Computed values

Compound & Symmetry & Case & Theory & Atomic volume [Å³ per atom] & experimental value \\
\hline
Sn$_2$Cu$_3$Ag$_3$ & P-6m2 & - & GGA-PBE & 17.6 & - \\
InGaN2 & R3m & +1% uniaxial strain along [0001] & GFN1-xTB (tight binding) & 15.0 & - \\
ordered Hf$_{0.5}$Ti$_{1.5}$N & Amm2 & - & GGA-PBEsol & 12.8 & - \\
antifluorite beryllium carbide & - & at 5 GPa & r²SCAN & 6.6 & Be2C (Fm-3m) at ambient pressure: volume = 6.77 Å³/atom (diffraction) \\
ordered ZnS$_{0.5}$Te$_{0.5}$ & P-4m2 & - & LDA & 22.8 & - \\
hexagonal close-packed sodium & - & - & PET-OMAD-S (machine-learned potential) & 36.4 & volume = 37.81 Å³/atom (5 K, diffraction) \\
CuRh & P3m1 & - & LDA & 12.3 & - \\
ordered Ta$_{0.5}$Nb$_{0.5}$Mo & Fm-3m & - & GGA-PBE & 16.8 & - \\
B1 scandium nitride & - & - & PW91 & 11.5 & volume = 11.39 Å³/atom (diffraction) \\
LuNiBC & P4/nmm & - & r²SCAN & 11.3 & - \\
Li3Sb & Fm-3m & - & PBE+D3(BJ) & 16.2 & volume = 17.64 Å³/atom (diffraction) \\
LiScS2 & R-3m & at 8 GPa & optB88-vdW & 16.1 & - \\
breithauptite (nickel antimonide) & P6$_3$/mmc & - & SCAN & 16.8 & volume = 17.22 Å³/atom (diffraction) \\
Al4AsN3 & P-43m & - & GGA-PBEsol & 13.0 & - \\
Nb2C & P-3m1 & - & GGA-PBEsol & 13.8 & - \\
GaSrSiH & P3m1 & - & GGA-PBE & 19.0 & volume = 19.00 Å³/atom (diffraction) \\
B1 cesium chloride & - & - & GGA-PBEsol & 41.1 & volume = 43.24 Å³/atom (diffraction) \\
VTaN$_2$ & P-6m2 & - & MACE-MPA-0 (machine-learned potential) & 9.9 & - \\
ordered Mg$_{0.5}$Zn$_{0.5}$O & P-6m2 & +2% uniaxial strain along [1-100] & PET-OMat-S (machine-learned potential) & 11.7 & - \\
vanadium phosphide (VP) & P6$_3$/mmc & - & GGA-PBEsol & 13.3 & - \\
B$_2$NAs & P-4m2 & -2% biaxial strain in the (001) plane & GGA-PBEsol & 9.2 & - \\
HfZrCN & P4/mmm & - & GGA-PBEsol & 12.0 & - \\
rock-salt SiC & Fm-3m & - & RPBE & 8.5 & SiC (R3m): volume = 10.35 Å³/atom (diffraction) \\
β-lead fluoride & - & - & vdW-DF & 18.3 & volume = 18.02 Å³/atom (diffraction) \\
indium antimonide (InSb) & - & at 4 GPa & GGA-PBE & 33.1 & InSb (F-43m) at ambient pressure: volume = 33.85 Å³/atom (diffraction) \\
Hg$_2$Na & P6/mmm & - & GGA-PBEsol & 23.5 & volume = 23.58 Å³/atom (diffraction) \\
Al$_2$CuIr & P4/mmm & - & optB88-vdW & 13.5 & - \\
LiBGeO4 & I-4 & at 6 GPa & rev-vdW-DF2 & 9.6 & LiBGeO4 (I-4) at ambient pressure: volume = 9.99 Å³/atom (diffraction) \\
LiNaSe & F-43m & - & PET-OMat-S (machine-learned potential) & 22.8 & - \\
gallium nitride (GaN) & - & at 4 GPa & Tersoff (force field) & 11.2 & GaN (P63mc) at ambient pressure: volume = 11.52 Å³/atom (diffraction) \\
zinc oxide (ZnO) & F-43m & +1.5% biaxial strain in the (111) plane & Tersoff (force field) & 12.0 & unstrained ZnO (P63mc): volume = 11.90 Å³/atom (293 K, diffraction) \\
In2ScN3 & P-3m1 & - & GGA-PBE & 12.5 & - \\